Benchmark for Al2SiO4F2 (Pnma)

Transverse speed of sound. Measurements give 5.3 km/s (topaz). Calculations give 5.71 km/s with r2SCAN.

Formation energy. Measurements give -3084.5 kJ/mol, or -3.5521 eV/atom (formation enthalpy, topaz, 298.15 K) and -3084 kJ/mol, or -3.552 eV/atom (formation enthalpy, topaz, powder, 298.15 K, oxide-melt solution calorimetry with ancillary data). Calculations give -3.281 eV/atom with HSE06 and -3.428 eV/atom with r2SCAN.

Volume. Measurements give 9.60 Å³/atom (diffraction) and 9.55 Å³/atom (293 K, diffraction). Calculations give 9.57 Å³/atom with HSE06 and 9.54 Å³/atom with r2SCAN.

Bulk modulus. Experiment gives 170.1 GPa (topaz, single crystal, 293 K, Reuss value from single-crystal elastic constants). Calculations give 163 GPa with HSE06 and 165 GPa with r2SCAN.

Lattice thermal conductivity at 300 K. Measurements give 23.4 W/(m K) (thermal conductivity, topaz, 273 K, natural mineral). Calculations give 25 W/(m K) with r2SCAN and 24.94 W/(m K) with Boltzmann equation in r2SCAN.

Density. In the lab it is 3.56 g/cm³ (topaz) and 3.6 g/cm³ (topaz). Calculations give 3.55 g/cm³ with HSE06 and 3.56 g/cm³ with r2SCAN.